DFT results

1. monoclinic Zn2CrWO6 (No. 14): HSE computed E_gap 1.2 eV
2. SiH3Te (P-1): HSE computed E_gap 0.5 eV
3. monoclinic C16H36Ag2N4O5 (No. 5): HSE computed E_gap 5.4 eV
4. monoclinic La8GaSn2 (No. 12): r²SCAN computed E_gap 0.0 eV
5. AgCu2AlSe4 (I-42m): HSE computed E_gap 0.0 eV
6. tetragonal BaCu2V2O8 (No. 122): r²SCAN computed E_gap 1.3 eV
7. trigonal Sr3Ga3SbSi2O14 (No. 150): HSE computed E_gap 5.5 eV
8. rhombohedral Mn3CoSi4 (No. 146): HSE computed E_gap 0.0 eV
9. tetragonal K2CoNpO6 (No. 139): r²SCAN+U computed E_gap 0.8 eV
10. orthorhombic Cs2SnP2 (No. 72): r²SCAN+rVV10 computed E_gap 1.6 eV
11. tetragonal CaIrPtGe2 (No. 129): r²SCAN computed E_gap 0.0 eV
12. monoclinic RaYF5 (No. 15): HSE computed E_gap 9.1 eV
13. monoclinic Ca2ErPaSb4 (No. 10): HSE (remark: 4f levels left out) computed E_gap 0.4 eV
14. orthorhombic CsKPtS2 (No. 44): HSE computed E_gap 2.4 eV
15. tetragonal Sr2Pb2SmCu3O8 (No. 123): r²SCAN (remark: 4f levels left out) computed E_gap 0.5 eV
16. triclinic RbTlCo2Br8 (No. 2): HSE computed E_gap 1.8 eV
17. orthorhombic AgCrSnS4 (No. 74): HSE computed E_gap 1.4 eV
18. monoclinic K2TiOS2 (No. 15): HSE computed E_gap 2.6 eV
19. monoclinic Li2Y2PaSe6 (No. 12): r²SCAN+rVV10 computed E_gap 0.5 eV
20. tetragonal Ca2Pt4CuAs3 (No. 115): r²SCAN computed E_gap 0.0 eV
21. hexagonal Ta2SeS3 (No. 187): HSE computed E_gap 0.0 eV
22. orthorhombic AgInS2 (No. 33): HSE computed E_gap 1.6 eV [measured: band gap = 1.98 eV (300 K, polarized electroreflectance)]
23. RuV5Te12 (C2/m): HSE computed E_gap 0.0 eV
24. cubic spinel CoFe2O4: HSE computed E_gap 1.7 eV